[HISS] COTe (R3m), at 2 GPa: theoretical band gap E_g = 3.50 eV
[PBEsol+DMFT] V12PbAs3 (Fm-3, No. 202), at the lattice parameters of V12GeAs3: maximum PM-phase persistent d-shell moment = 0.155 Bohr magnetons, max. d-shell μ_inst = 1.862 Bohr magnetons, effective mass enhancement = 1.275
[optB86b-vdW] UFe2P2 (P4/nmm), +0.5% biaxial strain in the (001) plane: net magnetic moment μ = 0.06 μB per atom
[hybrid DFT (HSE06)] MgAlNO (Pmc21, No. 26): theoretical direct gap E_g,dir = 4.653 eV, direction-averaged hole mass m_h (harmonic mean) = 1.388 m0
[r²SCAN+D3(BJ)] rhombohedral S (R-3), at 2 GPa: mean atomic volume = 20.8 Å³/atom; vs experiment: S (R-3) at ambient pressure: volume 23.56 Å³/atom (183 K, diffraction)
[DFT (PBEsol)] Co3Au3In2 (Pm, No. 6): density of states within about 0.4 eV of the Fermi energy = 1.008 states/eV per atom, maximum local spin moment = 1.522 Bohr magnetons
[DFT (PBEsol)] La5V2O12 (C2/m, No. 12), collinear AFM, moments changing sign from one (110) plane to the next: maximum local spin moment = 0.513 Bohr magnetons, energy relative to the solution obtained from ferromagnetic initial spins = -50.66 meV per V atom
[DFT (r2SCAN)] ScHf5N4 (C2/m, No. 12): density of states within about 0.2 eV of the Fermi energy = 0.377 states/eV per atom
[sX-LDA] CaCe2O4 (Fd-3m, No. 227): net magnetic moment μ = 0.29 μB per atom
[MN15-L] Ta2TiSi3C6 (P3m1, No. 156): theoretical band gap E_g = 0.00 eV
[hybrid DFT (HSE06)] Li2AlBSe4 (I-4, No. 82): E_f = -0.93 eV per atom
[HSE06+D3(BJ)] C2H2N6O4 (P21/c, No. 14), P = 6 GPa: mean atomic volume = 9.0 Å³/atom; vs experiment: C2H2N6O4 (P21/c) at ambient pressure: volume 11.47 Å³/atom (293 K, diffraction)